Calculated properties

Task: estimate the rev-vdW-DF2 result for a two-dimensional crystal of Ge2Sb2S5 (P-3m1) (layer count 2).
Answer: ionization potential 5.59 eV

Q: What does PBE give for TiO2 (Pnma)?
A: The volume is 17.1 Å³/atom.
Measurements on TiO2 (P42/mnm) find a volume of 10.39 Å³/atom (300 K, diffraction).

Q: What does HSE06@PBE give for the (11-20) surface of B3P2Sb (P3m1) (8.5 Å film)?
A: The calculated smallest direct gap is 1.091 eV.

Task: estimate the PBEsol result for the (11-20) GaAlNAs surface (P3m1) (d_slab = 5.3 Å).
Answer: ionization potential 5.03 eV

Task: estimate the LDA result for WSO6 (R-3).
Answer: calculated band gap 1.90 eV

Task: estimate the PBEsol result for tetragonal pentatantalum trisilicide.
Answer: lattice constant a 6.505 Å and lattice constant c 11.82 Å
When it is measured, a = 6.516, c = 11.873 Å (α, Cr5B3 type).

Q: What does PBEsol give for Pb substituting for Ga (site 1 of 2) in GaAlN2 (P3m1) (1 in 8)?
A: The lattice constant a is 3.179 Å, the lattice constant c is 10.35 Å, the mean distance from the doped site to its 4 nearest neighbours is 2.210 Å and the change in volume per atom is 3.747 %.

Task: estimate the LDA result for neutral V_Pt (site 2 of 3) in Pt3PdSi2 (C222) (24-atom host supercell, chemical potentials taken from the elemental phases) (remark: doubtful: it includes the strain energy of another functional's geometry).
Answer: formation energy 2.17 eV

Task: estimate the PBE+D4 result for neutral Cl_i in cesium dichloroiodide (CsICl2) (R-3m) (32-atom host supercell, chemical potentials taken from the elemental phases) (remark: doubtful: it includes the strain energy of another functional's geometry).
Answer: formation energy 1.72 eV

Q: What does r2SCAN give for a (001)-oriented film of silicon (Si) (slab thickness of about 10 Å) (remark: doubtful)?
A: The density of states within about 0.2 eV of the Fermi level is 0.350 states/eV per atom.

Task: estimate the rVV10 result for In_Zr (next to 3 S and 3 Se) in ZrSSe (P1) (1 out of 12).
Answer: substitution energy 3.98 eV

Task: estimate the PBE result for O_P in ordered AlP0.5As0.5 (P-4m2) (1 out of 8).
Answer: lattice constant a 3.934 Å, lattice constant c 5.537 Å, mean distance from the doped site to its 4 nearest neighbours 2.097 Å and change in volume per atom -3.297 %

Q: What does PBEsol+D3 give for a sheet of beta-GaS (P63/mmc) (4 layers)?
A: The electron affinity is 4.09 eV.

Q: What does r²SCAN+D3(BJ)-ATM give for S substituting for As (site 2 of 2) in In2Ga5P5As2 (Cm) (1 in 6) (remark: doubtful: it includes the strain energy of another functional's geometry)?
A: The substitution energy is 0.51 eV.

Q: What does r2SCAN give for the (110) zinc-blende cadmium oxide surface (d_slab = 7.2 Å)?
A: The ionization potential is 5.89 eV.

Task: estimate the WC result for the (010) ordered NbAs0.5P0.5 surface (Imm2) (d_slab = 15.3 Å).
Answer: density of states within about 0.2 eV of the Fermi level 0.444 states/eV per atom

Q: What does r2SCAN give for ferric oxide (Fe2O3) (R-3c)?
A: The calculated band gap is 0.00 eV.
In the lab, Fe2O3 (α) shows a band gap of 2.1 eV (approximate, n-type).

Task: estimate the SCAN result for the (110) RuAl2 surface (I4/mmm) (d_slab = 13.3 Å).
Answer: calculated band gap 0.00 eV
Experimentally, bulk RuAl2 (Fddd) has a band gap of 0.3 eV (polycrystal, 95% dense, Arrhenius fit of resistivity above 500 K).

Task: estimate the PBEsol result for a (110) film of ScInN2 (about 9 Å thick ({100} on the underlying cubic axes), with Al for the outermost Sc).
Answer: electron affinity 4.17 eV

Task: estimate the HSEsol result for neutral V_Zn in ordered Mg0.6Zn0.4O (R-3m) (40-atom supercell).
Answer: calculated widest gap near the Fermi level 3.582 eV, calculated gap between filled and empty levels 0.000 eV, net spin moment of the cell 2 μB and largest spin moment on one atom 0.340 μB

Q: What does PBE give for the (10-10) HfSiC2 surface (P6_3mc) (d_slab = 14.6 Å)?
A: The mean distance to the nearest neighbour is 1.936 Å, the distance between the film's outermost nuclei is 12.94 Å and the shortest distance between two atoms is 1.779 Å.

Task: estimate the PBE result for rock-salt MgS (Fm-3m).
Answer: lattice constant a 5.224 Å, density 2.627 g/cm³, mean distance to the nearest neighbour 2.612 Å and shortest distance between two atoms 2.612 Å
Experiment gives it a = 5.203 Å (rock salt, 300 K, X-ray diffraction) and a density of 2.68 g/cm³ (cubic, 298 K).

Task: estimate the PBE result for the (001) surface of Co3Al4 (C2/m) (13.5 Å film).
Answer: work function 3.99 eV

Task: estimate the PBE result for the (110) CoCu2 surface (Fm-3m) (d_slab = 5.9 Å).
Answer: work function 4.60 eV